Calculated properties

Ta2Au2Ge (#127) by DFT-r2SCAN (remark: the magnetic order is undecided) -> maximum local moment m_max 0.37 μB, spontaneous magnetization 0.00 T, Fermi-level spin polarization magnitude 0.00 %, energy by which FM order is favored over the best competing order -1 meV per magnetic atom
Lu2NiO4 (#227) by r2SCAN+U -> maximum local moment m_max 1.73 μB, spontaneous magnetization 0.00 T, energy by which FM order is favored over the best competing order -1 meV per magnetic atom
Au2VSb (#139) by r2SCAN+rVV10 -> maximum local moment m_max 2.57 μB, spontaneous magnetization 0.00 T, Fermi-level spin polarization magnitude 0.00 %, energy by which FM order is favored over the best competing order -67 meV per magnetic atom
Fe2Ni2Ir (#129) by DFT-r2SCAN (remark: the magnetic order is undecided) -> maximum local moment m_max 3.37 μB, spontaneous magnetization 1.26 T, Fermi-level spin polarization magnitude 61 %, energy by which FM order is favored over the best competing order -4 meV per magnetic atom
Co3Rh5 (#166) by DFT-r2SCAN -> maximum local moment m_max 2.20 μB, spontaneous magnetization 0.33 T, Fermi-level spin polarization magnitude 6 %, energy by which FM order is favored over the best competing order -28 meV per magnetic atom
LuIrO4 (C2/m) by DFT-r2SCAN -> maximum local moment m_max 0.74 μB, spontaneous magnetization 0.00 T, energy by which FM order is favored over the best competing order -78 meV per magnetic atom
MnCo2Ga3 (#123) by DFT-r2SCAN -> maximum local moment m_max 3.33 μB, spontaneous magnetization 0.00 T, Fermi-level spin polarization magnitude 0.00 %, energy by which FM order is favored over the best competing order -9 meV per magnetic atom
Y2MnBBi (P-1) by r2SCAN+rVV10 (remark: the magnetic order is undecided) -> maximum local moment m_max 3.23 μB, spontaneous magnetization 0.00 T, Fermi-level spin polarization magnitude 0.00 %, energy by which FM order is favored over the best competing order -3 meV per magnetic atom
LiMgMnMoO4 (#119) by r2SCAN+U -> maximum local moment m_max 4.15 μB, spontaneous magnetization 0.00 T, energy by which FM order is favored over the best competing order -139 meV per magnetic atom
V2Mo3S10 (Cmcm) by r2SCAN+rVV10 (remark: the magnetic order is undecided) -> maximum local moment m_max 0.78 μB, spontaneous magnetization 0.06 T, Fermi-level spin polarization magnitude 8 %, energy by which FM order is favored over the best competing order 0.0 meV per magnetic atom
Cu2NiSiS4 (Fmm2) by DFT-r2SCAN -> maximum local moment m_max 1.28 μB, spontaneous magnetization 0.00 T, Fermi-level spin polarization magnitude 0.00 %, energy by which FM order is favored over the best competing order -6 meV per magnetic atom
RuIr2O6 (#136) by DFT-r2SCAN -> maximum local moment m_max 0.55 μB, spontaneous magnetization 0.03 T, Fermi-level spin polarization magnitude 3 %, energy by which FM order is favored over the best competing order 11 meV per magnetic atom
GdIn3O6 (#73) by DFT-r2SCAN (remark: the magnetic order is undecided) -> maximum local moment m_max 6.84 μB, spontaneous magnetization 0.59 T, energy by which FM order is favored over the best competing order 0.0 meV per magnetic atom
orthorhombic perovskite CaCrO3 by r2SCAN+U -> maximum local moment m_max 1.63 μB, spontaneous magnetization 0.00 T, energy by which FM order is favored over the best competing order -27 meV per magnetic atom [observed: ordered moment = 1.2 μB (perovskite, for Cr, quoted experimental value)]
FePd (I41/amd) by DFT-r2SCAN -> maximum local moment m_max 3.27 μB, spontaneous magnetization 1.49 T, Fermi-level spin polarization magnitude 75 %, energy by which FM order is favored over the best competing order 85 meV per magnetic atom [observed: FePd (CuAu (L1_0) type, ordered, P4/mmm): ordered moment = 2.9 μB (for Fe, extrapolated to 0 K, neutron diffraction and magnetization); FePd (P4/mmm): saturation magnetisation = 1.382 T]
TiTcO4 (P21212) by r2SCAN+U -> maximum local moment m_max 1.52 μB, spontaneous magnetization 0.00 T, energy by which FM order is favored over the best competing order -145 meV per magnetic atom